First-principles data

formula & symmetry & expt. & method & atomic volume [Å3/atom] \\
\hline
BiAcTe & Pnma & - & r2SCAN & 36 \\
MoO$_3$-II & - & MoO3 (Pnma): volume = 12.69 Å³/atom (diffraction) & vdW-DF-cx & 13 \\
InNbZr$_2$ & P4/mmm & - & r2SCAN & 21 \\
Al$_2$FeMn & P4/mmm & - & r2SCAN & 13 \\
BeOsGe & P4/nmm & - & r2SCAN & 13 \\
Rb$_2$Sb$_4$O$_7$ & P$\bar{1}$ & - & r2SCAN & 20 \\
CuYOS & Cmme & - & r2SCAN+D4 & 16 \\
La$_4$GeC$_4$ & Cc & - & PBEsol & 19 \\
La1 Rb1 S2 & R-3m & volume = 30.54 Å³/atom (293 K, diffraction) & r2SCAN+rVV10 & 30 \\
ZrCl4 & Imma & ZrCl4 (P2/c): volume = 27.82 Å³/atom (diffraction) & r2SCAN+D4 & 28 \\
rutile MgF$_2$ & - & volume = 10.88 Å³/atom (diffraction) & r2SCAN & 11 \\
La2NiGe2 & C2/m & - & r2SCAN & 23 \\
BaSeHI & P2$_1$2$_1$2$_1$ & - & r2SCAN+rVV10 & 29 \\
Rh$_3$V & Pm$\bar{3}$m & volume = 13.55 Å³/atom (diffraction) & r2SCAN & 13 \\
LaBr$_3$Cl$_2$O$_4$ & C2/m & - & r2SCAN & 21 \\
Nb8Pd & Fmmm & - & r2SCAN+rVV10 & 17 \\
KNa2 & Imma & KNa2 (P63/mmc): volume = 49.76 Å³/atom (diffraction) & r2SCAN & 51 \\
In$_2$ZnSe$_4$ & Amm2 & In2ZnSe4 (I-4): volume = 26.60 Å³/atom (diffraction) & r2SCAN & 28 \\
WO$_7$Se$_2$ & P1 & - & r2SCAN+rVV10 & 14 \\
chalcopyrite GaLiTe$_2$ & - & - & r2SCAN+rVV10 & 29 \\
PtBaN & Cmcm & - & r2SCAN & 23 \\
SnAlCu$_2$Li$_4$ & P$\bar{4}$m2 & - & r2SCAN & 14 \\
KAg2P & P4/nmm & - & r2SCAN+rVV10 & 25 \\
HgSi$_6$O$_{12}$ & R$\bar{3}$ & - & r2SCAN & 17 \\